Computed values

1. ordered Mg0.8Hg0.2S (#160): r2SCAN crystallographic density Dx 3.27 g/cm3, energy above the lowest-energy combination of other phases 36 meV atom⁻¹, cohesive energy Ec 3.55 eV per atom
2. NdSmS3 (#62): HSE06 (remark: 4f levels left out) computed VBM–CBM gap 1.51 eV
3. Zr3ON (R-3): r2SCAN bulk modulus 195 GPa
4. CaLa2SnO6 (#146), (11-20) surface: r2SCAN γ_surf 1.05 J/m^2
5. nickel(II) selenate (NiSeO4) (#63), (112) surface: r2SCAN+U+rVV10 IP 8.00 eV
6. ordered Cd0.0625Zn0.9375BeTe2 (#119): HSEsol ΔHf -0.52 eV per atom
7. perovskite barium zirconium trisulfide: r2SCANh cell volume per atom 25.1 Å³/atom
8. Ba3Cu4As4 (Immm): r2SCAN cell volume per atom 22.0 Å³/atom
9. thorium oxide sulfide (ThOS) (#129): HSE06 computed VBM–CBM gap 2.05 eV [experimental value: band gap = 2.22 eV (single crystal, single-crystal optical absorption)]
10. Ag8In7ZrTe8Se8 (#5): r2SCAN+rVV10 crystallographic density Dx 5.80 g/cm3, energy above the lowest-energy combination of other phases 82 meV atom⁻¹, cohesive energy Ec 3.27 eV per atom, density of states at the Fermi level 0.08 per eV per atom
11. Nd3Te2 (Pnma), (001) surface: r2SCAN γ_surf 0.70 J/m^2
12. Ag2ZnSiS4 (#7): DD-r2SCANH with spin-orbit coupling computed VBM–CBM gap 3.38 eV [experimental value: band gap = 3.28 eV (monoclinic, direct)]
13. ordered FeGe0.5Si0.5 (#123), interstitial N atom: PBEsol binding energy for single-N insertion -1.54 eV, ΔV on adding one N atom 9.5 Å^3, change in total magnetic moment of the cell on adding one N atom 3.11 μ_B
14. ordered W0.8Mo0.2 (#166): r2SCAN magnetic moment 0.00 μB/atom
15. Cu4CdGe2S7 (#9), (010) surface: r2SCAN γ_surf 0.49 J/m^2
16. lithium monosilicide (LiSi) (#88), (110) surface: r2SCAN γ_surf 0.80 J/m^2
17. zinc orthosilicate-I, Li atom occupying a Zn lattice site: the study of a defect (r2SCAN, against HSE06's band edges, with one trapped carrier's self-interaction removed) mid-gap defect formation energy in the most favourable chemical-potential limit 0.77 eV
18. Sc2TiPt3 (#123): PBEsol shear modulus G 39 GPa, E-modulus 109 GPa
19. CuRhTe4 (#14): r2SCAN crystallographic density Dx 7.93 g/cm3, energy above the lowest-energy combination of other phases 10 meV atom⁻¹, cohesive energy Ec 3.33 eV per atom, density of states at the Fermi level 0.17 per eV per atom
20. MnRu6Si5 (P-3m1): r2SCAN ΔHf -0.64 eV per atom
21. AgMgGaTe3 (#122): HSE06 computed VBM–CBM gap 1.67 eV
22. Hf2Zr2N3 (#12), (31-1) surface: r2SCAN+rVV10 γ_surf 1.91 J/m^2
23. ScNbN2 (#194): r2SCANh computed VBM–CBM gap 0.44 eV
24. Ca8HfSn15O40 (#8): HSE06 cell volume per atom 14.2 Å³/atom